First-principles data

monoclinic ordered W0.5Mo0.5S2 [Cm], sheet, 2 layers thick
functional: r²SCAN+rVV10
calculated band-gap energy: 1.33 eV
lab value: W0.5Mo0.5S2 (alloy, P63/mmc): band gap = 2.2 eV (1 layer, 300 K, scanning tunnelling spectroscopy)

ordered Hf0.25Zr0.75S0.5SeTe0.5, sheet
functional: DFT (PBEsol)
mixing energy relative to isostructural Hf2SSe2Te and Zr2SSe2Te sheets: -0.224 meV/atom

monoclinic Be6Te5Se [Cm]
functional: DFT (PBEsol)
average electron effective mass: 0.25 m_e

AlRu [R-3m]
functional: DFT (PBE)
atomic volume: 13.5 Å^3/atom
lab value: AlRu (Pm-3m): volume = 13.39 Å³/atom (diffraction)

monoclinic Hf5C2N3 [C2/m], neutral B interstitial defect, 30-atom supercell, elemental reference states
functional: DFT (PBEsol)
formation enthalpy: 3.36 eV

α-MoO3
functional: vdW-DF2
atomic volume: 13.8 Å^3/atom
lab value: volume = 12.69 Å³/atom (diffraction)

CdZnTe2 [P-4m2]
functional: DFT (PBE)
lattice parameter a: 4.505 Å
lattice parameter c: 6.439 Å

WMoSe4 [Pm]
functional: SevenNet-0+D3(BJ) (machine-learned potential)
enthalpy of formation: -0.70 eV atom⁻¹

GeSi4C [P3m1], As substituting for Ge, 1 in 4
functional: DFT (r2SCAN)
lattice parameter a: 3.690 Å
lattice parameter c: 8.943 Å
⟨d⟩ from the doped site to its 4 NNs: 2.350 Å
volumetric strain based on volume per atom: 1.039 %

hexagonal LaI [P63/mmc], (11-20) surface, 4.0 Å thick
functional: PET-OMat-S (machine-learned potential)
surface energy γ: 0.49 J m⁻²

trigonal ordered Al0.25Ga0.75N [P3m1]
functional: DFT (PBEsol)
hole conductivity effective mass (directional harmonic mean): 0.537 m_e

monoclinic ordered Ga0.8Al0.2P0.4As0.6 [Cm]
functional: DFT (LDA)
average electron effective mass: 0.08 m_e

zincblende BP, (110) surface, 11.2 Å thick
functional: DFT (PBE)
remark: doubtful: it includes the strain energy of another functional's geometry
surface energy γ: 1.98 J m⁻²

beta-MnO2, (100) surface, 6.7 Å thick
functional: PW91
remark: not the ground state
surface energy γ: 1.07 J m⁻²

xenotime-type LuAsO4, As-site Mo, site fraction 1/8
functional: DFT (r2SCAN)
net magnetic moment of the simulation cell (spin only): 1 μB
maximum local spin moment: 0.422 μB

trigonal Na2LiF3 [P-3m1], Li-site Mg, site fraction 1/4
functional: PW91
remark: doubtful: it includes the strain energy of another functional's geometry
energy of substitution: 1.95 eV

hexagonal CrNbS4 [P-6m2], Cr-site Co, site fraction 1/4
functional: DFT (LDA)
remark: doubtful
net magnetic moment of the simulation cell (spin only): 0.001 μB

cubic ZnPb [Pm-3m], neutral Zn vacancy defect, 32 atoms/cell
functional: DFT (r2SCAN)
remark: doubtful
electronic density of states near the Fermi level (within about 0.4 eV): 0.437 states/eV per atom

cubic IrInBi [F-43m]
functional: DFT (LDA)
atomic volume: 22.4 Å^3/atom

monoclinic ordered Sc0.5Ga0.5N [Cm], neutral H interstitial defect, in-plane strain: +1% biaxial, plane: (11-20), cell size: 32 atoms, μi = μi(pure element)
functional: DFT (r2SCAN)
remark: doubtful: it includes the strain energy of another functional's geometry
formation enthalpy: 1.47 eV

orthorhombic ThTiB4 [Cmmm], Th-site Hf, site fraction 1/4
functional: DFT (PBEsol)
electronic density of states near the Fermi level (within about 0.4 eV): 0.298 states/eV per atom

trigonal Zr3S2Se4 [P-3m1], neutral Zr vacancy defect (next to 6 Se), 36 atoms/cell
functional: PBE+D3(BJ)
calculated E_gap (HOMO-LUMO): 0.000 eV

tetragonal CoCu2Al [P4mm], Cu-site Pt (next to 2 Al, 4 Co and 8 Cu), site fraction 1/16
functional: DFT (PBEsol)
lattice parameter a: 2.895 Å
lattice parameter c: 5.557 Å
⟨d⟩ from the doped site to its 14 NNs: 2.668 Å
volumetric strain based on volume per atom: 1.292 %

double perovskite Ba2ZnMoO6
functional: PBE+U
calculated largest energy gap near the Fermi level: 2.524 eV
calculated E_gap (HOMO-LUMO): 2.524 eV

Mg4I3Br5 [Cm]
functional: PET-OMAD-S+D3(BJ) (machine-learned potential)
Hill-averaged shear modulus GH: 13.84 GPa
polycrystalline Young's modulus (Hill): 34.60 GPa
highest phonon frequency at q = 0 for the cell used in the calculation: 293.1 cm-1
formation energy referenced to the P-3m1 phases of MgBr2 and MgI2: 11.35 meV/atom
Poisson's ratio (Hill): 0.250

4H-CdI2, I-site Te (site 1 of 2), site fraction 1/16
functional: r²SCAN+D4
remark: doubtful
net magnetic moment of the simulation cell (spin only): 1 μB

hexagonal NbMoTe4 [P-6m2], neutral Mo interstitial, 24 atoms/cell
functional: optB88-vdW
remark: doubtful
electronic density of states near the Fermi level (within about 0.4 eV): 0.354 states/eV per atom

CsH2PO4 [P21/m], neutral Cs vacancy, 32-atom cell
functional: DFT (LDA)
calculated largest energy gap near the Fermi level: 5.755 eV
calculated E_gap (HOMO-LUMO): 0.000 eV

CoWP [Pnma], (001) surface, 13.4 Å film
functional: DFT (PBEsol)
electronic density of states near the Fermi level (within about 0.2 eV): 0.674 states/eV per atom

tetragonal NaBiSeS [I41md]
functional: DFT (LDA)
mass density: 6.023 g cm⁻³
mean nearest-neighbor separation: 2.805 Å
lattice parameter a: 5.699 Å
lattice parameter c: 11.65 Å
average bond length from S to its 6 closest atoms: 2.845 Å
average bond length from Se to its 6 closest atoms: 2.898 Å

monoclinic Sn3SiGe2C6 [Cm]
functional: DFT (PBE)
mass density: 5.943 g cm⁻³
mean nearest-neighbor separation: 1.994 Å
lattice parameter a: 5.898 Å
b: 10.22 Å
lattice parameter c: 5.914 Å
conventional-cell β: 109.4 °

rhombohedral Li4MgHg2Ge [R3m], (11-20) surface, 11.4 Å thick
functional: vdW-DF
remark: doubtful: it includes the strain energy of another functional's geometry
surface energy γ: 0.77 J m⁻²